DFT results

We ran rev-vdW-DF2 on K2NaBiF6 (space group P4/mmm) (at 1.5 GPa) and found that its theoretical bandgap energy is 3.34 eV.
We ran GGA-PBE on tetragonal Mo2NbTa2C5 (space group I4/mmm) (-2% (001) biaxial strain) and found that its theoretical bandgap energy is 0.00 eV.
When monoclinic Li4Cl3Br (space group C2/m) is calculated with GGA-PBEsol, the theoretical bandgap energy is 5.46 eV.
When hexagonal AgBaAs (space group P6_3/mmc) is calculated with r2SCAN meta-GGA, the theoretical bandgap energy is 0.24 eV.
When orthorhombic In4ClBr3 (space group Cmmm) is calculated with GGA-PBE, the theoretical bandgap energy is 1.07 eV.
We ran HSE06@PBE on wurtzite CdS (space group P6_3mc) and found that its theoretical bandgap energy is 2.12 eV. As measured, it has a band gap of 2.42 eV.
We ran GGA-PBEsol on In2PAs (space group P3m1) (remark: doubtful: the gap is so narrow that the bands may be crossed or inverted) and found that its theoretical bandgap energy is 0.06 eV.
When diamond cubic Si (space group Fd-3m) is calculated with DFT-LDA, the theoretical bandgap energy is 0.52 eV. When Si (Fd-3m) is measured, the band gap is 1.1 eV (crystalline).
When monoclinic Tc2N3F3 (space group C2) is calculated with rev-vdW-DF2, the theoretical bandgap energy is 0.00 eV.
We ran SCAN on monoclinic Sn2Ag3Cu3 (space group Pm) and found that its theoretical bandgap energy is 0.00 eV.
We ran r2SCAN meta-GGA on SrSbP (space group P4/nmm) and found that its theoretical bandgap energy is 0.00 eV.
We ran GW (G₀W₀@PBE) on zinc-blende GaN (+2.4% axial strain in the [001] direction) and found that its theoretical bandgap energy is 2.29 eV. Experimentally, unstrained GaN (zinc blende, F-43m) has a band gap of 3.28 eV (direct).
We ran DFT-LDA on trigonal AlGaInN3 (space group P3m1) and found that its theoretical bandgap energy is 0.84 eV.
When orthorhombic NbBiK2O6 (space group Pmm2) is calculated with rev-vdW-DF2, the theoretical bandgap energy is 0.00 eV.
When Sr2HfRuO6 (space group P4/mbm) (-2% biaxial strain in the (001) plane) is calculated with r2SCAN meta-GGA, the theoretical bandgap energy is 0.00 eV.
We ran r2SCANh on rhombohedral Cd2Zn2SeTe3 (space group R3m) (-3.6% (0001) biaxial strain) and found that its theoretical bandgap energy is 1.27 eV.
We ran GGA-PBE on orthorhombic Mo3SiO4 (space group Imm2) (keeping the Ti3SiO4 lattice) and found that its theoretical bandgap energy is 0.00 eV.
When rhombohedral GaIn3O6 (space group R3) is calculated with GGA-PBE, the theoretical bandgap energy is 1.43 eV.
When YInGa2O6 (space group R3) is calculated with HSE06@PBE, the theoretical bandgap energy is 3.67 eV.
When trigonal WHfN (space group P31m) is calculated with r2SCAN meta-GGA, the theoretical bandgap energy is 0.00 eV.
We ran GGA-PBE on Pb2Bi2Te5 (space group Cm) and found that its theoretical bandgap energy is 0.17 eV.
When lanarkite-type MoPb2O5 (+2% axial strain in the [100] direction) is calculated with HSE06@PBE, the theoretical bandgap energy is 3.89 eV. Measurements on unstrained MoPb2O5 (C2/m) find a band gap of 4.25 eV (single crystal, optical absorption edge).
We ran HSE06 hybrid DFT on GeTiO3 (space group P4mm) and found that its theoretical bandgap energy is 2.74 eV.
We ran GW (G₀W₀@PBE) on hexagonal La2O3 and found that its theoretical bandgap energy is 5.16 eV. Measurements on it find a band gap of 5.7 eV.